monoclinic Sn3ZrSe8 in P2/m
functional: optPBE-vdW
remark: doubtful
N(E) within ~0.4 eV of EF: 0.245 states/eV per atom

Ba2As in I4/mmm, (100) surface, 7.4 Å film
functional: HSEsol
N(E) within ~0.2 eV of EF: 0.492 states/eV per atom

Li2ZnSiS4 in I-4, (100) surface, 13.8 Å film
functional: HSE06
average nearest-neighbour interatomic distance: 2.211 Å
film thickness measured between the outermost atomic centers: 13.79 Å
shortest interatomic distance: 2.074 Å

(010) monoclinic K2S2O5 surface in P2_1/m, 12.3 Å thick
functional: r2SCAN+rVV10
surface formation energy: 0.39 J m-2

orthorhombic CuLaCaTe3 in Cmcm, Hg_{Cu} center, site fraction 1/6
functional: r2SCAN
lattice parameter a: 4.350 Å
lattice constant b: 14.38 Å
c-axis length: 11.97 Å
mean distance between the dopant and its 4 nearest neighbours: 2.858 Å
change in average atomic volume: 1.022 %

monoclinic W2NbS3Te3 in Cm
functional: HISS
N(E) within ~0.4 eV of EF: 0.233 states/eV per atom

(100) orthorhombic GaPd2Sc2 surface in Immm, 8.5 Å thick
functional: BEEF-vdW
remark: doubtful: it includes the strain energy of another functional's geometry
surface formation energy: 1.37 J m-2

cubic HfMg2O4 in Fd-3m, N_{O} center, 3.12% N doping
functional: PBEsol
net magnetic moment of the simulation cell (spin only): 0.998 μB
max. atomic spin moment ms: 0.481 μB

(110) monoclinic GaBiSe3 surface in P2_1/m, 13.9 Å thick
functional: PBEsol
CBM depth below vacuum: 4.67 eV

NbGaF6, (001) film, about 13 Å thick (on the ordered crystal's own axes), with Cl for the outermost F
functional: PBEsol
average nearest-neighbour interatomic distance: 2.009 Å
vertical distance between the top and bottom atoms: 13.40 Å
minimum distance d_min from a substitution site to any atom in the rest of the slab: 2.309 Å

tetragonal AlFe14Si in P4/mmm, Cr_{Fe} center (site 3 of 5), site fraction 1/28
functional: r2SCAN
remark: doubtful
substitutional energy: 0.66 eV

orthorhombic RhZnScO4 in Imma, Pb_{Rh} center, site fraction 1/4
functional: PET-OMat-S+D3(BJ) (machine-learned potential)
substitutional energy: 0.44 eV

Ag2CuAl2 in R3m, (11-20) surface, 5.7 Å film
functional: r2SCAN+rVV10
computed energy gap: 0.00 eV

hexagonal GaP, Bi_{Ga} center, 12.5% Bi doping
functional: PBEsol
computed max. energy gap near EF: 0.295 eV
computed energy of the lowest unoccupied state relative to the highest occupied state: 0.295 eV
experiment: GaP (wurtzite, P63mc): band gap 2.13 eV (nanostructure, 4 K)

Zn3S2Te in P63mc
functional: r2SCAN
formation enthalpy: -0.78 eV/atom

cubic Ru4CeP12 in Im-3, P_{Ru}^0 center, 34-atom supercell
functional: HSE06
remark: doubtful: the moment doesn't fit the electron count, so bands are partly filled on this k-mesh
computed max. energy gap near EF: 0.283 eV
computed energy of the lowest unoccupied state relative to the highest occupied state: 0.000 eV
net magnetic moment of the simulation cell (spin only): 2.5 μB
max. atomic spin moment ms: 1.007 μB
experiment: undoped Ru4CeP12 (filled skutterudite, Im-3): band gap 0.09 eV (resistivity)

monoclinic Ga2Au2YBa7 in Cm, middle impurity pair
functional: HSE06
N(E) within ~0.4 eV of EF: 0.758 states/eV per atom

Sr3AsBi in Pmmn, (100) surface, 7.2 Å film
functional: r2SCAN
surface formation energy: 0.74 J m-2

(001) monoclinic ZnRh2La2 surface in C2/c, 11.5 Å thick
functional: PBEsol
surface formation energy: 1.43 J m-2

trigonal VZr2CN2 in P3m1, Vac_{N}^0 center (next to 6 Zr), 24-atom supercell
functional: rSCAN
remark: doubtful: the cells may be in different spin or electronic states, so their differences needn't come from the stated change
N(E) within ~0.4 eV of EF: 0.372 states/eV per atom

trigonal AlAsSiS in P3m1, nanosheet, 1 ML
functional: r2SCAN+D4+SOC
remark: doubtful
CBM depth below vacuum: 3.91 eV

W5S7Se3 in Cm, sheet, 1 layer
functional: rVV10
remark: doubtful
CBM depth below vacuum: 3.84 eV

rhombohedral PdTe in R-3m, As_{Te} center, site fraction 1/14
functional: LDA
remark: doubtful: it includes the strain energy of another functional's geometry
substitutional energy: 0.48 eV

(010) orthorhombic Al5GaNi6 surface in Cmmm, 12.2 Å thick
functional: PBEsol
surface formation energy: 1.79 J m-2

tetragonal ZnSr2Te2F2 in P-4m2, O_{F} center (site 2 of 2), site fraction 1/8
functional: SevenNet-l3i5 (machine-learned potential)
substitutional energy: 1.84 eV

(010) monoclinic ordered Cd0.75Zn0.25S0.75Se0.25 surface in Cm, 8.1 Å thick
functional: HISS
remark: doubtful: it includes the strain energy of another functional's geometry
surface formation energy: 0.35 J m-2

triclinic Ga2Ni3Ba in P-1
functional: PBEsol
remark: without LO-TO splitting
highest Γ-point phonon frequency: 283 cm^-1

MgCd5S5Se in P3m1, Sb substituting for Se, 1 in 4
functional: vdW-DF2
remark: doubtful: the moment doesn't fit the electron count, so bands are partly filled on this k-mesh
computed energy of the lowest unoccupied state relative to the highest occupied state: 0.000 eV

rhombohedral Sc4C2Bi in R-3m, W_{Sc} center (site 2 of 2), 6.25% W doping
functional: r2SCAN+SOC
N(E) within ~0.4 eV of EF: 0.588 states/eV per atom

CsCl-type MnNi, Sn_{Mn} center, site fraction 1/16
functional: LDA
remark: doubtful
net magnetic moment of the simulation cell (spin only): 66.15 μB

cubic AlCuIrTi in F-43m
functional: r2SCAN
lattice parameter a: 6.061 Å
theoretical density: 9.862 g cm⁻³
average nearest-neighbour interatomic distance: 2.625 Å
shortest interatomic distance: 2.625 Å

(001) tetragonal Pt2Fe surface in I4/mmm, 11.3 Å thick
functional: rVV10
workfunction: 5.36 eV